{"formula": "C6H5N2O6Rb", "sg": "#14", "experiment": "volume = 11.29 Å³/atom (293 K, diffraction)", "xc": "r²SCAN+rVV10", "mean atomic volume [Å3/atom]": 10.6}
{"formula": "Zr4Mo2Ga3C3", "sg": "#15", "xc": "r²SCAN", "plasma energy [eV]": 2.40, "rms Fermi velocity ⟨v_F²⟩^(1/2) [×10⁵ m/s]": 3.32, "product of resistivity and mean free path [×10⁻¹⁶ Ω m²]": 29.9, "lowest Drude plasma frequency [eV]": 1.79, "largest principal plasma frequency [eV]": 2.91, "ρλ product along the best axis [×10⁻¹⁶ Ω m²]": 21.3}
{"formula": "BiCrI6", "sg": "#5", "xc": "r²SCAN+U+rVV10", "magnetisation μ0M [T]": 0.11}
{"formula": "CuSb", "sg": "#194", "xc": "r²SCAN", "C_abs/V of a small sphere in water (400–700 nm) [μm²/μm³]": 15, "C_abs/V of a small sphere in water (700–1350 nm) [μm²/μm³]": 1.8}